{"compound": "cubic Ba2ZrSnO6", "space_group": "Fm-3m, No. 225", "experiment": "BaZr0.5Sn0.5O3 (alloy, Pm-3m): band gap 4.2 eV (UV-vis diffuse reflectance at room temperature)", "method": "GW (G0W0@PBE)", "computed direct gap E_g,dir [eV]": 5.431}
{"compound": "K3Sb", "space_group": "Fm-3m", "system": "at 2 GPa", "experiment": "K3Sb (hexagonal, P63/mmc): band gap 1.1 eV (n-type photocathode)", "method": "LDA", "computed direct gap E_g,dir [eV]": 1.484}
{"compound": "orthorhombic HfNbTi2Si4", "space_group": "Pmmm, No. 47", "system": "pressure: 10 GPa", "method": "GGA-PBEsol", "DOS within ~0.2 eV of E_F [states/eV per atom]": 0.501}
{"compound": "trigonal TaTiCN", "space_group": "P3m1, No. 156", "system": "constrained to the TaMoCN lattice", "method": "GGA-PBE", "mean NN distance [Å]": 2.210, "mean distance d_avg of the 6 nearest atoms from the Ti site [Å]": 2.198}
{"compound": "tetragonal AgPdMn2As2", "space_group": "P-4m2, No. 115", "method": "GGA-PBE", "remark": "not the ground state", "magnetic moment [μB/atom]": 1.39}
{"compound": "tetragonal Sr2RuTiO6", "space_group": "P4/mmm, No. 123", "system": "(001) plane strained biaxially by +1.6%, remaining dimensions unchanged", "method": "GGA-PBE", "DOS within ~0.2 eV of E_F [states/eV per atom]": 0.376, "spin polarization around the Fermi energy [%]": 19.49, "elastic strain energy [meV per atom]": 7.418, "avg. in-plane stress (+ = tension) [GPa]": 6.131}
{"compound": "indium(II) telluride", "system": "atomically thin sheet", "method": "GGA-PBEsol", "CBM depth below vacuum [eV]": 3.81}
{"compound": "NbW", "space_group": "Cmmm", "system": "-1.5% uniaxial strain along [010]", "method": "optB88-vdW", "lowest optical phonon frequency at Γ (imaginary shown as negative) [cm-1]": 156.3}
{"compound": "rhombohedral Na2SnWO6", "space_group": "R-3, No. 148", "system": "(0001) biaxial strain, ε = -1.5%", "method": "GGA-PBEsol", "a-axis lattice constant [Å]": 5.407, "lattice constant c [Å]": 13.71, "density [g/cm³]": 6.380, "mean NN distance [Å]": 2.002, "smallest first-neighbour distance of sodium [Å]": 2.297, "longest Na bond length in the first coordination shell [Å]": 2.297}
{"compound": "monoclinic Na3LiNb4O12", "space_group": "C2, No. 5", "system": "(001) biaxial strain, ε = +0.75%", "method": "PET-MAD-S 1.6 (machine-learned potential)", "elastic strain energy [meV per atom]": 1.138, "avg. in-plane stress (+ = tension) [GPa]": 1.818}
{"compound": "Cd2Zn6S7Se", "space_group": "Cm", "system": "+1.5% biaxial strain in the (010) plane, other dimensions held", "method": "GGA-PBEsol", "m_h* (harmonic average over directions) [m0]": 0.406, "elastic strain energy [meV per atom]": 4.261, "avg. in-plane stress (+ = tension) [GPa]": 2.351}
{"compound": "BiSb3Se2Te4", "system": "atomically thin sheet, biaxially strained in plane by -0.5%", "method": "PET-MAD-S 1.6+D3(BJ) (machine-learned potential)", "elastic strain energy [meV per atom]": 0.371, "average in-plane stress σ_2D (+ tensile, − compressive) [N/m]": -0.377}
{"compound": "cubic diamond (carbon)", "system": "(110) biaxial strain, ε = +1%", "method": "r²SCAN", "elastic strain energy [meV per atom]": 4.240, "avg. in-plane stress (+ = tension) [GPa]": 12.18}
{"compound": "tetragonal GeTaNbO6", "space_group": "P42nm, No. 102", "method": "LDA", "remark": "doubtful: it includes the strain energy of another functional's geometry", "E_form [eV atom⁻¹]": -2.66}
{"compound": "hexagonal EuCo2Al9", "space_group": "P6/mmm, No. 191", "method": "r²SCAN", "magnetic moment [μB/atom]": 0.59}
{"compound": "rock-salt YS", "space_group": "Fm-3m", "experiment": "longitudinal speed of sound 5794 m/s (NaCl type, polycrystal), transverse speed of sound 3.18 km/s (from the elastic constants, on a single crystal), Debye temperature 370 K (from elastic constants, calculated from measured sound velocities, sound velocity)", "method": "MACE-MPA-0 (machine-learned potential)", "isotropic aggregate V_P [km/s]": 5.702, "polycrystalline transverse sound velocity [km/s]": 3.184, "elastic Debye temperature θ_D [K]": 381.0}
{"compound": "trigonal In3GaSe3S", "space_group": "P3m1, No. 156", "system": "pressure: 2 GPa", "method": "PET-OMAD-S+D3(BJ) (machine-learned potential)", "cell volume per atom [A^3/atom]": 24.4}
{"compound": "trigonal ordered MgS0.5Te0.5", "space_group": "P3m1, No. 156", "system": "(11-20) biaxial strain, ε = +1.2%", "method": "GGA-PBE", "elastic strain energy [meV per atom]": 1.636, "avg. in-plane stress (+ = tension) [GPa]": 0.789}
{"compound": "trigonal ZrWN2", "space_group": "P-3m1, No. 164", "method": "WC", "remark": "doubtful", "mean Fermi velocity ⟨v_F⟩ [10⁵ m/s]": 3.621}
{"compound": "orthorhombic Ti3MoCN3", "space_group": "Amm2, No. 38", "method": "MACE-MPA-0 (machine-learned potential)", "cell volume per atom [A^3/atom]": 9.8}
{"compound": "CABB double perovskite", "experiment": "Young's modulus 22.6 GPa, C11 40.2 GPa (single crystal, 293 K, Brillouin light scattering), C12 19.4 GPa (single crystal, 293 K, Brillouin light scattering), C44 8.56 GPa (single crystal, inelastic X-ray scattering)", "method": "PET-OMat-S (machine-learned potential)", "VRH shear modulus G [GPa]": 6.08, "E_VRH [GPa]": 16.60, "elastic stiffness constant C11 [GPa]": 27.62, "elastic stiffness constant C12 [GPa]": 17.22, "elastic stiffness constant C44 [GPa]": 6.74, "Voigt-Reuss-Hill Poisson ratio ν_VRH": 0.366}
{"compound": "rocksalt lead(II) selenide", "experiment": "longitudinal speed of sound 3220 m/s, or 3.22 km/s (NaCl type), transverse speed of sound 1750 m/s (300 K, ultrasonic pulse-echo), Debye temperature 138 K (cubic, single crystal)", "method": "GFN1-xTB (tight binding)", "isotropic aggregate V_P [km/s]": 4.209, "polycrystalline transverse sound velocity [km/s]": 2.311, "elastic Debye temperature θ_D [K]": 259.0}
{"compound": "rhombohedral TiTa2Nb2N5", "space_group": "R3m, No. 160", "system": "pressure: 4 GPa", "method": "revPBE", "DOS within ~0.2 eV of E_F [states/eV per atom]": 0.450}
{"compound": "tetragonal SnSi2C3", "space_group": "I-4m2, No. 119", "method": "LDA", "m_h* (harmonic average over directions) [m0]": 0.471, "VRH shear modulus G [GPa]": 155.6, "E_VRH [GPa]": 369.8, "elastic stiffness constant C11 [GPa]": 442.8, "elastic stiffness constant C12 [GPa]": 28.49}